PBE+D3(BJ) run on beta-ReCl4 finished: a = 6.100 Å, unit-cell edge length c = 12.13 Å, density ρ = 4.533 g cm⁻³, mean nearest-neighbor separation = 2.338 Å, lattice parameter β (conventional cell) = 96.42 degrees, shortest Cl–X distance (X in the first shell) = 2.276 Å [lab value: a = 6.362, b = 6.273, c = 12.165 Å (X-ray diffraction, on the paper's own axes)]